DFT results

DFT (r2SCAN) gives CsMnBiCl6 [P312] a magnetic moment of 0.56 μB per atom.
PET-OMat-S (machine-learned potential) predicts that hexagonal lanthana [P-3m1, no. 164] ((11-20) in-plane biaxial strain of +2%) has a volume of 16.9 Å³ per atom. When unstrained La2O3 (Ia-3) is measured, the volume is 18.62 Å³/atom (diffraction).
r2SCAN+D3(BJ) predicts that Si20H46N2O2Zn2 [P-1, no. 2] has a volume of 13.4 Å³ per atom.
hybrid DFT (HSE06) gives SnCd3SeTe3 [Amm2, no. 38] a volume of 33.0 Å³ per atom.